## CuC₆ (space group P6/mmm, hexagonal)
DFT (PBEsol) results
remark: doubtful
lattice constant c: 3.824 Å

## Al4Se3S (space group P3m1)
PBE+D3(BJ) results
remark: doubtful
volume: 24 Å³/atom

## BaY2Zr (space group P-6m2), -1% uniaxial strain along [1-100]
DFT (PBEsol) results
remark: doubtful
mean Fermi velocity: 2.407 10⁵ m/s

## SnSSe, ultrathin sheet
revPBE results
remark: doubtful
electron affinity: 5.4 eV

## SrHfAg₂Sb₄ (space group P4mm, tetragonal), at 2 GPa
DFT (PBE) results
volume: 24 Å³/atom

## Zr₂Ag (space group I4/mmm, tetragonal), [100] axis strained by +2%, remaining dimensions unchanged
MACE-MPA-0 (machine-learned potential) results
energy relative to the unstrained cell: 4.065 meV/atom
uniaxial stress, positive in tension: 3.035 GPa

## Pt₂HgCoO₄ (space group P2/m, monoclinic)
DFT (PBEsol) results
energy of formation: -0.4 eV/atom

## Ba₃Mo₂MnO₉ (space group P6₃/mmc, hexagonal)
PBE+U results
energy of formation: -2.6 eV/atom

## NbAs (space group Fm-3m, cubic)
DFT (PBE) results
bulk modulus: 145 GPa
lab value: NbAs (tetragonal, I41md): bulk modulus = 180 GPa (high-pressure XRD)

## Al3As2Sb (space group Imm2)
DFT (PBE) results
remark: without LO-TO splitting
top optical phonon: 341 cm-1

## RbNaH₂O₂ (space group Pm, monoclinic), [001] axis strained uniaxially by -3%
HSE06@PBE results
calculated band gap: 4.4 eV

## Sn3SSe2 (space group P-3m1), at 3 GPa
MACE-MPA-0 (machine-learned potential) results
volume: 25 Å³/atom